According to PBE0, K$_2$Pt (space group #225) has a calculated largest E$_g$ near the Fermi energy of 2.838 eV and a calculated electronic gap between occupied and empty levels of 2.838 eV.

At the DSH level, a neutral H interstitial defect ($\mathrm{H_{i}}$) in AtNTh (space group #129) (24 atoms/cell) (remark: doubtful) shows a calculated largest E$_g$ near the Fermi energy of 2.040 eV.

Experimentally, undoped TiO2 (anatase, I41/amd) has a band gap of 3.2 eV. At the DD-RSH-CAM level, Bi substituting for Ti in anatase TiO2 (space group I41/amd) (1 in 10) shows a calculated largest E$_g$ near the Fermi energy of 2.152 eV, a calculated electronic gap between occupied and empty levels of 1.498 eV, a net spin magnetisation per cell of 1 μ_B and a maximum local spin moment of 0.174 μ_B.

When O4SiZr (I41/amd) is measured, the band gap is 7.1 eV (estimate from synchrotron-excited luminescence spectra). According to HSE, O$_4$SiZr (space group #141) has a calculated largest E$_g$ near the Fermi energy of 6.468 eV and a calculated electronic gap between occupied and empty levels of 6.468 eV.